Computed values

Crystal; Space group; Case; Theory; V/N [Å³/atom]; expt.
cubic MgPt; P213, cubic; -; DFT (PBEsol); 15.9; -
hexagonal AuGeY; P63mc, hexagonal; -; r2SCAN+D3(BJ)-ATM+SOC; 20.6; volume = 20.52 Å³/atom (diffraction)
Heusler GaNi2Ta; -; -; PET-OMAD-S (machine-learned potential); 12.9; volume = 13.05 Å³/atom (diffraction)
WMo2; P-3m1; -; DFT-LDA; 15.2; -
cubic Ga2Li; Fm-3m, cubic; -; PET-MAD-S 1.6 (machine-learned potential); 16.9; -
rhombohedral GeSi3; R3m, rhombohedral; -; GFN1-xTB (tight binding); 22.5; -
cubic Zr; Fm-3m, cubic; -; PET-OMAD-S (machine-learned potential); 22.2; Zr (Im-3m): volume = 23.72 Å³/atom (diffraction)
tetragonal Al2NbTa; I4/mmm, tetragonal; -; PET-OMAD-S (machine-learned potential); 16.4; -
hexagonal LiO; -; under an applied pressure of 3 GPa; r2SCAN+rVV10; 7.6; LiO (P63/mmc) at ambient pressure: volume = 8.47 Å³/atom (diffraction)
hexagonal CdS; -; -; DFT-LDA; 24.4; volume = 25.12 Å³/atom (diffraction)
PbGaSiH; P3m1; -; DFT (PBEsol); 17.8; -
nickeline (NiAs); P63/mmc; at 2 GPa; DFT (r2SCAN); 13.9; NiAs (P63/mmc) at ambient pressure: volume = 14.07 Å³/atom (diffraction)
rock-salt SrS; Fm-3m; -; DFT (PBEsol); 26.7; volume = 27.27 Å³/atom (diffraction)
hexagonal La2O2S; P-3m1; at 4 GPa; DFT (PBE); 19.4; La2O2S (P-3m1) at ambient pressure: volume = 19.70 Å³/atom (diffraction)
antifluorite Li2Se; -; uniaxial strain ∥ [111]: +1%; PET-MAD-S 1.6 (machine-learned potential); 18.0; unstrained Li2Se (Fm-3m): volume = 18.05 Å³/atom (diffraction)
rock-salt LaS; Fm-3m, cubic; -; DFT (PBE); 25.5; volume = 25.08 Å³/atom (diffraction)
tetragonal B3N2P; I-4m2, tetragonal; +1% biaxial strain parallel to (100); AM05; 7.7; -
tetragonal AlRhRuW; P4mm, tetragonal; -; PET-OMat-S (machine-learned potential); 14.3; -
defect chalcopyrite Ga2Se4Zn; I-4, tetragonal; -; PET-OMAD-S (machine-learned potential); 23.5; -
cubic CdPb3; Pm-3m, cubic; -; DFT (r2SCAN); 29.3; -
TiAgNiAl; P4mm; -; DFT (PBE); 14.9; -
tetragonal InN2Zr; P4/mmm, tetragonal; -; PET-OMAD-S (machine-learned potential); 12.4; -
gamma′-Co3Ta; -; uniaxial strain ∥ [001]: -1%; EAM (force field); 12.3; unstrained Co3Ta (Pm-3m): volume = 12.36 Å³/atom (diffraction)
hexagonal Cu2La; P6/mmm, hexagonal; uniaxial strain ∥ [0001]: +2.4%; DFT (PBE); 21.0; unstrained Cu2La (P6/mmm): volume = 20.81 Å³/atom (diffraction)